Simulation summary

Calculations on Sb substituting for Sn in Si3Ge2Sn (space group P3m1) (1 in 4) with GGA-PBEsol yield a DOS within ~0.4 eV of E_F of 0.172 states/eV per atom. With GGA-PBEsol, we obtain for a (11-20) film of YB2 (≈12 Å thick, Y → Lu substitution at the outermost Y sites) a mean nearest-neighbor separation of 2.060 Å, a geometric thickness (center to center of the outermost atoms) of 9.908 Å and a nearest-neighbor distance between a substituted site and the rest of the film of 2.689 Å. With HSE06 hybrid DFT, we obtain for InGaAl2P4 (space group P3m1) a calculated max. energy gap near E_F of 2.043 eV and a calculated HOMO-LUMO energy gap ΔE_HL of 2.043 eV. With MACE-MPA-0 (machine-learned potential), we obtain for Ni2CoSi3Ge3 (space group Imm2) a compression modulus of 138 GPa. With r2SCAN meta-GGA, we obtain for the (100) surface of HfW (space group Cmmm) (8.3 Å film) a DOS within ~0.2 eV of E_F of 1.124 states/eV per atom. With GGA-PBEsol, we obtain for neutral interstitial Pt (Pt_i) in Pt4MoZrSi6 (space group Pm) (24 atoms per supercell, pure elements as reference) a formation enthalpy of 1.62 eV. With GGA-PBE, we obtain for a (100)-oriented surface of B2Te5 (space group I4/m) (thickness t = 16.0 Å) an E_vac − E_CBM of 4.35 eV. Calculations on the (11-20) surface of CdZnS2 (space group R3m) (5.9 Å film) with HSE06@PBE yield an ionization energy of 6.66 eV. Calculations on a (001)-oriented surface of TaAlO4 (space group P2/c) (thickness t = 4.9 Å) with DFT-LDA yield an ionization energy of 7.06 eV. With GGA-PBE, we obtain for W replacing Hf (W_Hf) (site 1 of 2) in ordered Hf0.8Zr0.2C (space group R-3m) (25% W substitution) a DOS within ~0.4 eV of E_F of 0.216 states/eV per atom. Calculations on TiO2(B) (space group C2/m) with MACE-MPA-0 (machine-learned potential) yield an atomic volume of 12.3 A^3/atom. Experimentally, TiO2 (P42/mnm) has a volume of 10.41 Å³/atom (diffraction). With PBEsol+D3, we obtain for BiInSe3 (space group P21/m) a conduction-band effective mass of 0.17 m₀. With r²SCAN+rVV10, we obtain for the (100) surface of Zn4Se2TeS (space group I-42m) (14.2 Å film) a surface energy per unit area of 1.04 J/m^2. With GGA-PBEsol, we obtain for the (010) surface of Zn4S3Se (space group Cm) (3.8 Å film) a surface energy per unit area of 0.37 J/m^2. Calculations on a sheet of BN (space group P-6m2) (1-layer-thick film) with DFT-LDA yield an ionization energy of 6.09 eV. Calculations on a (110)-oriented surface of L10-ordered GaMn (thickness t = 7.5 Å) with DFT-LDA yield a DOS within ~0.2 eV of E_F of 0.654 states/eV per atom, a spin polarisation of the electronic states near the Fermi level of 9.27 % and a largest on-site spin moment of 2.514 Bohr magnetons. Calculations on L10 PtFe with DFT-LDA yield a net magnetic moment μ of 1.55 μB per atom. Measurements on it find a net moment of 1.7 μB/atom. Calculations on ordered ScIn0.5Ga0.5O3 (space group R3) with DFT-LDA yield a calculated max. energy gap near E_F of 3.659 eV and a calculated HOMO-LUMO energy gap ΔE_HL of 3.659 eV. Calculations on Te replacing Br (Te_Br) in matlockite-type BaFBr (space group P4/nmm) (12.5% Te substitution) with PBE+D3(BJ) yield a net spin magnetization integrated over the cell of 1 Bohr magnetons and a largest on-site spin moment of 0.772 Bohr magnetons. Calculations on a (010)-oriented surface of MoP2 (space group Cmc2_1) (thickness t = 16.8 Å) with GGA-PBE yield a DOS within ~0.2 eV of E_F of 0.247 states/eV per atom. With DFT-LDA, we obtain for a neutral P vacancy (site 3 of 4) in Ga3Al2P4As (space group Cm) (30-atom cell, from the pure elements) (remark: doubtful: it includes the strain energy of another functional's geometry) a formation enthalpy of 4.28 eV. Calculations on a (0001)-oriented surface of α-Ti (space group P6_3/mmc) (thickness t = 16.2 Å) with r2SCAN meta-GGA yield a surface energy per unit area of 2.20 J/m^2. Experiment gives Ti (P63/mmc) a mean surface energy of 1.7 J/m². With DFT-LDA, we obtain for the (010) surface of GeSi4C (space group Imm2) (3.6 Å film) an E_vac − E_F of 4.85 eV. With GGA-PBEsol, we obtain for a neutral vacancy on the Si sublattice (V_Si) (site 3 of 4) in ordered Ge0.5Si2Sn0.5C2 (space group Cm) (30-atom simulation cell) an average outward movement of the atoms coordinating the defect site of -0.004 Å and a largest displacement magnitude among host-lattice atoms of 2.926 Å.